Calculated properties

trigonal Mg₂SSe (P3m1), As dopant on a S site (site 1 of 2), sublattice concentration 1/8 by HSEsol -> calculated largest spacing between adjacent energy levels near the Fermi level 1.867 eV, calculated HOMO-LUMO energy gap ΔEHL 0.922 eV, net spin magnetisation per cell 1 μ_B, max. atomic spin moment ms 0.325 μ_B
HfZrS2Se2 (P3m1), As substituting for S (next to 3 Hf), under +1% of biaxial strain in the (0001) plane, 1 in 8 by r2SCAN+rVV10 (remark: doubtful) -> calculated largest spacing between adjacent energy levels near the Fermi level 0.326 eV
α-AlLiO₂ (R3̄m), neutral O monovacancy, calculated in a cell of 28 atoms by HSE06@PBE -> calculated largest spacing between adjacent energy levels near the Fermi level 5.272 eV, calculated HOMO-LUMO energy gap ΔEHL 5.272 eV
rhombohedral AlGaO₃ (R3̄), neutral Ga-on-Al antisite, calculated in a cell of 40 atoms by HSE06@PBE -> calculated largest spacing between adjacent energy levels near the Fermi level 5.768 eV, calculated HOMO-LUMO energy gap ΔEHL 5.768 eV [measured: AlGaO3 (alloy, R-3c): band gap = 6.45 eV (film, XPS energy-loss onset)]